Computed values

InGa<sub>2</sub>P<sub>3</sub> (I-4m2) by DFT (r2SCAN) -> lattice parameter a 3.950 Å, unit-cell parameter c 16.90 Å, ρ<sub>calc</sub> 4.374 g/cc, average nearest-neighbor distance ⟨d<sub>NN</sub>⟩ 2.401 Å, shortest In–neighbor distance in the first coordination shell 2.522 Å, longest In–X distance (X = first-shell neighbor) 2.522 Å
Ti<sub>3</sub>Pt<sub>3</sub>Ge<sub>2</sub>C (I-4m2) by DFT (r2SCAN) -> lattice parameter a 4.189 Å, unit-cell parameter c 16.88 Å, ρ<sub>calc</sub> 9.936 g/cc, average nearest-neighbor distance ⟨d<sub>NN</sub>⟩ 2.487 Å
Pb<sub>4</sub>Cd<sub>2</sub>Se<sub>5</sub>Te (P-3m1), (0001) in-plane biaxial strain of +0.75% by hybrid DFT (HSE06) -> lattice parameter a 4.327 Å, unit-cell parameter c 20.86 Å, ρ<sub>calc</sub> 7.738 g/cc, average nearest-neighbor distance ⟨d<sub>NN</sub>⟩ 3.019 Å, shortest Te–neighbor distance in the first coordination shell 3.041 Å, longest Te–X distance (X = first-shell neighbor) 3.041 Å
α-GeSe, +1% [010] uniaxial strain by r²SCAN+rVV10 -> lattice parameter a 11.01 Å, b-axis length 3.841 Å, unit-cell parameter c 4.495 Å, ρ<sub>calc</sub> 5.296 g/cc, average nearest-neighbor distance ⟨d<sub>NN</sub>⟩ 2.551 Å, shortest Se–neighbor distance in the first coordination shell 2.551 Å [experiment: GeSe (orthorhombic alpha-GeSe, Pnma): a = 10.833, b = 3.836, c = 4.395 Å (single crystal, 250.7 K, Pnma setting, single-crystal XRD, on the paper's own axes); unstrained GeSe (orthorhombic, Pnma): density = 5.6 g/cm³ (298 K)]
YCu<sub>4</sub>Zn<sub>2</sub> (I4/mmm) by DFT (r2SCAN) -> lattice parameter a 6.392 Å, unit-cell parameter c 4.946 Å, ρ<sub>calc</sub> 7.788 g/cc, average nearest-neighbor distance ⟨d<sub>NN</sub>⟩ 2.494 Å, shortest Y–neighbor distance in the first coordination shell 2.803 Å, longest Y–X distance (X = first-shell neighbor) 3.010 Å
kesterite Cu<sub>2</sub>ZnSnS<sub>4</sub>, (001) in-plane biaxial strain of -1.2% by DFT (r2SCAN) -> lattice parameter a 5.349 Å, unit-cell parameter c 10.98 Å, ρ<sub>calc</sub> 4.644 g/cc, average nearest-neighbor distance ⟨d<sub>NN</sub>⟩ 2.315 Å, shortest S–neighbor distance in the first coordination shell 2.292 Å, longest S–X distance (X = first-shell neighbor) 2.434 Å [experiment: unstrained Cu2ZnSnS4 (I-4): a = 5.434, c = 10.856 Å (single crystal, stoichiometric); unstrained Cu2ZnSnS4 (kesterite, I-4): density = 4.547 g/cm³ (powder, X-ray density, X-ray diffraction)]
TiNb<sub>2</sub>Al<sub>9</sub> (Fmmm), at 10 gigapascals by DFT (r2SCAN) -> lattice parameter a 5.300 Å, b-axis length 8.382 Å, unit-cell parameter c 15.89 Å, ρ<sub>calc</sub> 4.484 g/cc, average nearest-neighbor distance ⟨d<sub>NN</sub>⟩ 2.638 Å, shortest Ti–neighbor distance in the first coordination shell 2.622 Å
Mg<sub>4</sub>Cu<sub>4</sub>As<sub>3</sub>P (I4mm) by DFT-PBEsol -> lattice parameter a 5.542 Å, unit-cell parameter c 12.41 Å, ρ<sub>calc</sub> 5.289 g/cc, average nearest-neighbor distance ⟨d<sub>NN</sub>⟩ 2.518 Å